Computed values

Q: What does PBEsol give for O5 W1 Zr1 (space group I4mm) (at 3 GPa)?
A: The atomic volume is 19.0 Å³/atom.

Q: What does r²SCAN give for zinc-blende ZnS (space group F-43m)?
A: The energy relative to the P63mc phase is -0.63 meV per atom.

Q: What does TPSS give for Ag2 Au3 In2 Sn2 (space group Imm2) (remark: doubtful: it includes the strain energy of another functional's geometry)?
A: The formation enthalpy is -0.06 eV per atom.

Task: estimate the PBEsol result for C4 Hf2 Nb1 Ta1 (space group I4/mmm) (remark: doubtful: it includes the strain energy of another functional's geometry).
Answer: formation enthalpy -0.84 eV per atom

Task: estimate the PBEsol result for Al1 B1 N4 Sc2 (space group Pm) (remark: doubtful: the gap is so narrow that the bands may be inverted).
Answer: effective mass of electrons 0.53 m_e

Task: estimate the PBEsol result for Mn2Cu3 (space group I4/mmm) (+1% uniaxial strain along [100], other dimensions held).
Answer: density of states within about 0.2 eV of the Fermi energy 0.620 states/eV per atom, spin polarisation in the vicinity of the Fermi level -41.17 %, highest spin moment of any atom 3.474 μ_B, ΔE vs. the undeformed cell 0.322 meV per atom and axial stress under uniaxial loading (tensile positive) 1.407 GPa

Q: What does PBE give for Cd1 O2 Zn1 (space group P3m1) (-2.25% (0001) biaxial strain)?
A: The length of lattice vector a is 3.338 Å, the c-axis length is 17.48 Å, the volumetric mass density is 6.198 g/cm3, the average distance from each atom to its closest neighbor is 2.046 Å, the shortest O–X distance (X in the first shell) is 1.954 Å and the longest O bond length in the first coordination shell is 2.205 Å.

Task: estimate the PET-OMat-S (machine-learned potential) result for Co1 Fe1 La2 Si2 (space group P-4m2) (-0.75% (001) biaxial strain).
Answer: ΔE vs. the undeformed cell 1.552 meV per atom and average in-plane stress (tensile positive) -1.697 GPa

Q: What does HSE06@PBE give for an atomically thin sheet of Mo1 Te8 W3?
A: The E_vac − E_CBM is 3.18 eV.

Q: What does PBE give for Al2 Ba1 O6 Zr1 (space group R32)?
A: The calculated band-gap energy is 3.08 eV.

Experimentally, Se (P3121) has a smallest direct gap of 1.95 eV (at an unstated temperature).
Q: What does HSE06 give for selenium (space group P3_121)?
A: The calculated lowest direct bandgap is 1.144 eV.

Task: estimate the PBEsol result for CaPb2 (space group P63/mmc) (-3% biaxial strain in the (0001) plane).
Answer: atomic volume 30.3 Å³/atom

Q: What does rigid-ion Morse (force field) give for Ba3TiO5 (space group I4/mcm) (+0.5% biaxial strain in the (110) plane)?
A: The ΔE vs. the undeformed cell is 0.316 meV per atom and the average in-plane stress (tensile positive) is 0.555 GPa.

Q: What does PBE give for Hg2Ca2AsSb (space group P4mm) (on the lattice of Na2Ca2AsSb)?
A: The density of states within about 0.2 eV of the Fermi energy is 0.567 states/eV per atom.

Task: estimate the PET-OMAD-S (machine-learned potential) result for Cd1 Na1 Sb1 (space group P4/nmm).
Answer: bulk modulus B_0 29 GPa

Task: estimate the PET-MAD-S 1.6+D3(BJ) (machine-learned potential) result for Se3 Te1 W2 (space group P3m1) (P3m1 ordered phase, 6% dissimilar pairs).
Answer: atomic volume 21.8 Å³/atom